DFT results

GaAl₂P₂As (space group No. 156) / DFT-HSE06 / atomic volume 21.2 Å³ per atom
AuSnSb (space group No. 198), +2% biaxial strain parallel to (001) / DFT-PBEsol / atomic volume 24.9 Å³ per atom
skippenite (Bi2Se2Te) (space group R-3m), +1.2% uniaxial strain along [0001] / rev-vdW-DF2 / atomic volume 31.0 Å³ per atom; vs measured: unstrained Bi2Se2Te (R-3m): volume = 29.43 Å³/atom (diffraction)
CeSF (space group P63/mmc) / SevenNet-l3i5 (machine-learned potential) / atomic volume 18.7 Å³ per atom; vs measured: CeSF (P4/nmm): volume = 18.45 Å³/atom (diffraction)
Ba₂Bi₂O₅ (space group No. 14) / DFT-PBEsol / atomic volume 18.4 Å³ per atom
arsenic monoselenide (space group No. 14), uniaxial strain ∥ [010]: +1% / r2SCAN+D3(BJ) / atomic volume 26.9 Å³ per atom; vs measured: unstrained AsSe (P21/c): volume = 26.63 Å³/atom (diffraction)
Ni5Au (space group P4/mmm) / DFT-PBEsol / atomic volume 11.6 Å³ per atom
NOBr (space group Pnma) / DFT (LDA) / atomic volume 16.5 Å³ per atom
IrB (space group Cmcm), -1.5% biaxial strain in the (010) plane / DFT-HSE06 / atomic volume 10.9 Å³ per atom
elpasolite caesium silver bismuth bromide, +2% biaxial strain parallel to (111) / DFT-PBEsol / atomic volume 35.6 Å³ per atom
Cr₃Sn (space group No. 223) / DFT-r2SCAN / atomic volume 13.4 Å³ per atom
3R-WS2 (space group R3m) / rev-vdW-DF2 / atomic volume 18.0 Å³ per atom; vs measured: volume = 17.74 Å³/atom (diffraction)
C₅H₉NO₃S (space group No. 1), under an applied pressure of 1.5 GPa / r2SCAN+D3(BJ) / atomic volume 8.3 Å³ per atom; vs measured: C5H9NO3S (P1) at ambient pressure: volume = 9.70 Å³/atom (298 K, diffraction)
Hf₃NiN (space group No. 63) / PET-OMAD-S (machine-learned potential) / atomic volume 15.2 Å³ per atom
POCl₃ (space group No. 31), under an applied pressure of 3 GPa / HSE06+D3 / atomic volume 23.0 Å³ per atom
Ba3MnO4 (space group R-3c) / DFT-r2SCAN / atomic volume 18.9 Å³ per atom
ordered GaSe₀.₇₅S₀.₂₅ (space group No. 186), uniaxial strain ∥ [11̄00]: -1.2% / rev-vdW-DF2 / atomic volume 24.0 Å³ per atom
AlGeS3 (space group P-31m) / r2SCAN+D3(BJ) / atomic volume 20.0 Å³ per atom
CrIr3 (space group Pm-3m), +0.75% uniaxial strain along [111] / TPSS / atomic volume 13.8 Å³ per atom
W₄Mo₃ (space group No. 139), uniaxial strain ∥ [110]: +1% / DFT-r2SCAN / atomic volume 15.9 Å³ per atom
In₂HfBr₂I₄ (space group No. 12), +1.5% biaxial strain parallel to (100) / DFT-HSE06 / atomic volume 40.9 Å³ per atom
GdNiGa₄Ge₂ (space group No. 166) / MACE-MPA-0 (machine-learned potential) / atomic volume 19.2 Å³ per atom
chromium(III) nitride (space group No. 186) / DFT-r2SCAN / atomic volume 8.1 Å³ per atom; vs measured: CrN (Fm-3m): volume = 8.92 Å³/atom (diffraction)
WMo₂CrC₄ (space group No. 44), Imm2 ordering, 67% unlike pairs / DFT-PBEsol / atomic volume 9.7 Å³ per atom
Lu2Mo2C3 (space group C2/m) / DFT-r2SCAN / atomic volume 14.1 Å³ per atom
InGa₂Se₄ (space group No. 111) / DFT (LDA) (remark: doubtful: it relaxed to a cell whose proportions differ from the given one's by over 8%) / atomic volume 25.6 Å³ per atom
CdCoAl4O8 (space group F-43m) / PET-OMat-S (machine-learned potential) / atomic volume 10.3 Å³ per atom
Co₂Ir₃Al₄ (space group No. 47), ↑↑ spin arrangement / DFT (LDA) / atomic volume 15.8 Å³ per atom
NiCu (space group No. 5) / SevenNet-0 (machine-learned potential) / atomic volume 11.3 Å³ per atom
C₂H₈N₂ (space group No. 14), under an applied pressure of 2 GPa / rVV10 / atomic volume 6.3 Å³ per atom; vs measured: C2H8N2 (P21/c) at ambient pressure: volume = 7.19 Å³/atom (296 K, diffraction)
ordered TiMo₀.₅W₀.₅Ag₃Al₃ (space group No. 69), uniaxial strain ∥ [010]: +1.2% / EAM (force field) / atomic volume 17.2 Å³ per atom
ordered Sn₀.₄Ge₀.₃Si₀.₃ (space group No. 44), -1.5% biaxial strain parallel to (001) / DFT-r2SCAN / atomic volume 26.0 Å³ per atom